The (11-20) facet of ordered Hf0.5Zr0.5 (P-6m2, hexagonal) (9.5 Å film) was studied in DFT-PBEsol, where its work function equals 3.21 eV. Within DFT-PBEsol, the (0 0 1) facet of CoPtSi2 (P21, monoclinic) (14.1 Å film) is found to have a work function of 5.05 eV. Within PW91, the (101) surface of CoNiSi4 (P4/mmm) (12.4 Å film) is found to have a work function of 4.88 eV. The (1 0 0) facet of Ni2GaSb (Pmn21, orthorhombic) (3.7 Å film) was studied in DFT-PBEsol, where its work function equals 4.51 eV. Within DFT-PBEsol, the (001) surface of Nb3CN2 (Immm) (18.8 Å film) is found to have a work function of 3.46 eV. In the lab, Ag (Fm-3m) shows a work function of 4.52 eV. Within DFT-PBEsol, the (0001) surface of 4H-Ag (P63/mmc) (4.7 Å film) (remark: doubtful) is found to have a work function of 4.78 eV. Within DFT-r2SCAN, the (11-20) facet of Ge3C (P3m1, trigonal) (5.4 Å film) is found to have a work function of 4.96 eV. Within r2SCAN+rVV10, the (0 1 0) facet of V3Ga (Cmmm, orthorhombic) (8.3 Å film) is found to have a work function of 4.67 eV. Within DFT-PBEsol, Cl substituting for Se (site 3 of 3) in a sheet of Ta2PdSe6 (5.56% Cl) is found to have a work function of 4.92 eV. As measured, TiTe2 (1T-CdI2 type, P-3m1) has a work function of 5.5 eV ((001) face, very-low-energy electron diffraction). Within r2SCAN+D3(BJ), a sheet of 1T-TiTe2 (P-3m1) (2 layers) is found to have a work function of 4.96 eV. A two-dimensional crystal of MoSTe (P63mc, hexagonal) (3 layers) was studied in PBE+D3(BJ) (remark: doubtful), where its work function equals 3.27 eV. A neutral Sb vacancy (next to 4 S and 2 Te) in a sheet of Sb4S3Te3 (20-atom cell) was studied in DFT-PBE (remark: doubtful), where its work function equals 4.91 eV. The (10-10) surface of ZrTaB2 (R-3m) (5.8 Å film) was studied in DFT-PBE, where its work function equals 4.24 eV. The (001) surface of Zr2Ag (I4/mmm) (17.9 Å film) was studied in DFT-r2SCAN, where its work function equals 3.77 eV. The (100) surface of Ni3Sn2 (Pnma) (7.1 Å film) was studied in DFT-r2SCAN, where its work function equals 4.61 eV. Within DFT-PBEsol, the (0 1 0) facet of AuCuIn8 (C222, orthorhombic) (17.9 Å film) is found to have a work function of 3.97 eV.